When 2H β-CCuNS is calculated with r²SCAN+D3(BJ), the calculated widest gap near the Fermi level is 2.176 eV and the calculated gap between filled and empty levels is 2.176 eV. In experiments on it, the band gap is 3.6 eV.

When the (100) surface of ScGa (space group Cmcm) (4.0 Å film) is calculated with HSE06, the calculated band gap is 0.00 eV.

We ran HSE06 on a MnNb4Ta3(110) slab (space group #123) (4.5 Å thick film) (remark: doubtful: the cells may be in different spin or electronic states, so their differences needn't come from the stated change) and found that its work function is 4.52 eV.

We ran GGA-PBEsol on Ni_{Mo} (site 1 of 2) in β′-molybdenum trioxide (space group #14) (1-in-8 replacement) and found that its net spin moment of the cell is 2 μB and its largest spin moment on one atom is 0.706 μB.

We ran r²SCAN on an IrPTe(001) slab (space group #198) (6.0 Å thick film) and found that its calculated smallest direct gap is 0.554 eV.

When GeSe2Te3Y6 (space group #12) is calculated with r²SCAN, the density of states within about 0.4 eV of the Fermi level is 0.394 states/eV per atom.

We ran HISS on F6PdSr (space group #166) and found that its calculated band gap is 5.47 eV.

When FeMn (space group #164) is calculated with PBEsol+SOC, the density of states within about 0.4 eV of the Fermi level is 1.163 states/eV per atom and the energy of mixing from Fe and Mn in the P6/mmm structure is -41.91 meV/atom.

When Cu6In2Pd6Sn (space group #12) is calculated with r²SCAN, the volume is 14.7 Å³/atom.

We ran r²SCAN on O_{i}^{0} in Co2F6Pb (space group #162) (supercell size: 27 atoms, reference: pure elements) (remark: doubtful: two programs disagree under PBEsol) and found that its formation energy is 0.36 eV.

We ran GGA-PBEsol on a (110) surface slab of Cs2F6TlV (thickness ~13 Å, Cl replacing the outermost F atoms) and found that its calculated band gap is 0.00 eV.

When an InSbTe4(010) slab (space group #12) (4.3 Å thick film) is calculated with HSE06, the calculated smallest direct gap is 0.814 eV.

We ran MS0 on GeLi2RaSe2Te2 (space group #42) and found that its hole mass (harmonic mean over directions) is 0.808 m_e.

We ran PET-OMat-S (machine-learned potential) on Y_{In} in wolframite indium tantalate (space group #13) (1-in-4 replacement) and found that its substitution energy is -5.36 eV.

We ran GGA-PBEsol on Mg_{i}^{0} in Cl6IrMgRb (space group #149) (supercell of 27 atoms) and found that its calculated widest gap near the Fermi level is 1.387 eV and its calculated gap between filled and empty levels is 1.387 eV.

When a CdHg2S4Zn(11-20) slab (space group #156) (10.1 Å thick film) is calculated with GGA-PBEsol, the electron affinity is 4.63 eV.